Simulation summary

Task: estimate the HSE06 result for Cu3(PO4)2 in P21/c.
Answer: calculated minimum direct energy gap 3.72 eV

Q: What does HSE06 give for CsCuAlF6 in Imma, No. 74?
A: The calculated minimum direct energy gap is 4.69 eV.

Task: estimate the GW (G0W0 from r2SCAN) result for X2-LSO in C2/c, No. 15.
Answer: calculated minimum direct energy gap 7.08 eV, quasiparticle renormalization factor Z at the VBM 0.79, Z_CBM 0.86, calculated band gap in the presence of spin-orbit coupling 6.96 eV and calculated Eg^dir (with SOC) 6.96 eV
In experiments on it, the optical gap is 6.6 eV (8 K).

Task: estimate the HSE06 result for K6CoF8 in R-3m, No. 166.
Answer: calculated minimum direct energy gap 4.67 eV

Q: What does GW (G0W0 from r2SCAN) give for K3ScSi2O7 in P63/mmc, No. 194?
A: The calculated minimum direct energy gap is 6.39 eV, the quasiparticle renormalization factor Z at the VBM is 0.79 and the Z_CBM is 0.87.

Q: What does GW (G0W0 from r2SCAN) give for Sc2V3O8 in P-1?
A: The calculated minimum direct energy gap is 1.44 eV, the calculated band gap in the presence of spin-orbit coupling is 1.43 eV, the quasiparticle renormalization factor Z at the VBM is 0.63 and the Z_CBM is 0.65.

Task: estimate the HSE06 result for CuCdZnF6 in P-31c.
Answer: calculated minimum direct energy gap 4.44 eV

Q: What does HSE06 give for Sr2BiNiO6 in I4/m, No. 87?
A: The calculated minimum direct energy gap is 1.79 eV and the calculated band gap in the presence of spin-orbit coupling is 0.86 eV.

Q: What does HSE06 give for SrTmIO6 in P-31c, No. 163 (remark: 4f levels left out)?
A: The calculated minimum direct energy gap is 4.69 eV, the calculated band gap in the presence of spin-orbit coupling is 4.55 eV and the calculated Eg^dir (with SOC) is 4.67 eV.

Task: estimate the HSE06 result for K2MnP2O7 in P21/c.
Answer: calculated minimum direct energy gap 5.78 eV

Q: What does HSE06 give for WBrCl3 in P-1, No. 2?
A: The calculated minimum direct energy gap is 1.18 eV.

Task: estimate the HSE06 result for C5H6AgN3O2 in Fdd2, No. 43.
Answer: calculated minimum direct energy gap 3.04 eV and calculated band gap in the presence of spin-orbit coupling 3.03 eV